Calculated properties

formula & space group & system & experiment & functional & remark & result \\
\hline
orthorhombic Ga3AlP2As2 & No. 42 & +3.6% shear strain between [010] and [001] & - & r2SCAN+D3(BJ)-ATM & - & average electronic part of the relative permittivity 9.635; zero-frequency electronic refractive index (directional average) 3.104 \\
Ti2Pt2SnSi & P-4m2 & - & - & DFT-PBEsol & doubtful & average electronic part of the relative permittivity 19.28; zero-frequency electronic refractive index (directional average) 4.391 \\
tetragonal RbK2TeH & No. 123 & - & - & DFT-r2SCAN & - & average electronic part of the relative permittivity 3.560; zero-frequency electronic refractive index (directional average) 1.887; birefringence (n_e − n_o) 0.009 \\
rhombohedral Bi6O8S & No. 148 & - & - & DFT-r2SCAN & - & average electronic part of the relative permittivity 6.213; zero-frequency electronic refractive index (directional average) 2.493 \\
tetragonal InBiV2O8 & No. 119 & - & - & r2SCAN+D3(BJ)-ATM & - & average electronic part of the relative permittivity 5.103; zero-frequency electronic refractive index (directional average) 2.259; birefringence (n_e − n_o) 0.223 \\
cubic BaSrTlTaO6 & No. 216 & - & - & r2SCAN+D3(BJ)-ATM & - & average electronic part of the relative permittivity 4.635; zero-frequency electronic refractive index (directional average) 2.153; birefringence (n_e − n_o) 0.000 \\
trigonal CdZn4Te5 & No. 156 & - & - & DFT-PBEsol & doubtful & average electronic part of the relative permittivity 8.813; zero-frequency electronic refractive index (directional average) 2.969 \\
GaAlP2 & I-42d & - & - & DFT-r2SCAN & - & average electronic part of the relative permittivity 8.289; zero-frequency electronic refractive index (directional average) 2.879 \\
monoclinic Ca2SiSe2S2 & No. 9 & - & - & EV93 & - & average electronic part of the relative permittivity 5.053; zero-frequency electronic refractive index (directional average) 2.248 \\
Mg2Zn4Se4STe & P1 & - & - & DFT-r2SCAN & - & average electronic part of the relative permittivity 5.660; zero-frequency electronic refractive index (directional average) 2.379 \\
trigonal CaBeAsH & No. 156 & - & - & HLE16 & - & average electronic part of the relative permittivity 8.290; zero-frequency electronic refractive index (directional average) 2.879 \\
triclinic ZnIn3AsTe4 & No. 1 & - & - & DFT-r2SCAN & doubtful & average electronic part of the relative permittivity 9.257; zero-frequency electronic refractive index (directional average) 3.042 \\
orthorhombic NaO2Cl & No. 63 & - & - & DFT (LDA) & - & average electronic part of the relative permittivity 2.751; zero-frequency electronic refractive index (directional average) 1.659 \\
cubic Cs2NaAlBr6 & No. 225 & - & - & r2SCAN+D3(BJ) & - & average electronic part of the relative permittivity 3.093; zero-frequency electronic refractive index (directional average) 1.759; birefringence (n_e − n_o) 0.000 \\
monoclinic LaAlSeS & No. 6 & - & - & DFT-PBEsol & doubtful & average electronic part of the relative permittivity 13.65; zero-frequency electronic refractive index (directional average) 3.695 \\
monoclinic Mg2Si2PSbAs2 & No. 5 & +1.5% biaxial strain in the (001) plane & - & DFT-PBEsol & doubtful & average electronic part of the relative permittivity 11.06; zero-frequency electronic refractive index (directional average) 3.326 \\
monoclinic Ca2AlGaSb2O10 & No. 5 & - & - & EV93 & - & average electronic part of the relative permittivity 3.389; zero-frequency electronic refractive index (directional average) 1.841 \\
rhombohedral CaSnSe2 & No. 166 & - & - & DFT-PBEsol & doubtful & average electronic part of the relative permittivity 10.02; zero-frequency electronic refractive index (directional average) 3.166 \\
K3RbCdAs2 & R3m & - & - & r2SCAN+D3(BJ)-ATM & doubtful & average electronic part of the relative permittivity 4.770; zero-frequency electronic refractive index (directional average) 2.184 \\
monoclinic YS2 & No. 12 & - & - & DFT-PBEsol & - & average electronic part of the relative permittivity 7.277; zero-frequency electronic refractive index (directional average) 2.697 \\
cubic NaTaF6 & No. 225 & - & - & DFT-r2SCAN & - & average electronic part of the relative permittivity 1.802; zero-frequency electronic refractive index (directional average) 1.342; birefringence (n_e − n_o) 0.000 \\
monoclinic AgH3NBr & No. 11 & - & - & DFT-r2SCAN & - & average electronic part of the relative permittivity 3.447; zero-frequency electronic refractive index (directional average) 1.857 \\
triclinic MoW3O12 & No. 1 & - & - & DFT-PBEsol & - & average electronic part of the relative permittivity 6.049; zero-frequency electronic refractive index (directional average) 2.459 \\
monoclinic BiTaO4 & No. 15 & - & - & SG4 & - & average electronic part of the relative permittivity 6.310; zero-frequency electronic refractive index (directional average) 2.512 \\
monoclinic Lu4Te5S & No. 6 & - & - & DFT-PBEsol & doubtful & average electronic part of the relative permittivity 9.877; zero-frequency electronic refractive index (directional average) 3.143 \\
rhombohedral Rb2HfCl6 & No. 148 & - & - & DFT-PBEsol & - & average electronic part of the relative permittivity 2.991; zero-frequency electronic refractive index (directional average) 1.730; birefringence (n_e − n_o) 0.000 \\
cubic ZnTe & - & +3% shear strain between [001] and [110] & unstrained ZnTe (F-43m): electronic permittivity = 7.28; unstrained ZnTe (cubic, point group -43m, F-43m): refractive index = 2.93 (single crystal, at 690 nm) & DFT-PBEsol & doubtful & average electronic part of the relative permittivity 9.134; zero-frequency electronic refractive index (directional average) 3.022 \\
monoclinic PbMg4Te2SSe2 & No. 8 & - & - & DFT-PBEsol & - & average electronic part of the relative permittivity 9.561; zero-frequency electronic refractive index (directional average) 3.092 \\
RbCuAg2TeSe & Cm & - & - & DFT-PBEsol & - & average electronic part of the relative permittivity 6.004; zero-frequency electronic refractive index (directional average) 2.450 \\
orthorhombic Mg2Cd2SeTe3 & No. 38 & - & - & DFT-PBEsol & doubtful & average electronic part of the relative permittivity 6.822; zero-frequency electronic refractive index (directional average) 2.612 \\
orthorhombic TaNbBi2O10 & No. 38 & - & - & DFT-r2SCAN & - & average electronic part of the relative permittivity 4.316; zero-frequency electronic refractive index (directional average) 2.077 \\
rhombohedral Rb2SnCl6 & No. 148 & - & Rb2SnCl6 (Fm-3m): refractive index = 1.658 (at 589 nm) & SG4 & - & average electronic part of the relative permittivity 2.916; zero-frequency electronic refractive index (directional average) 1.708 \\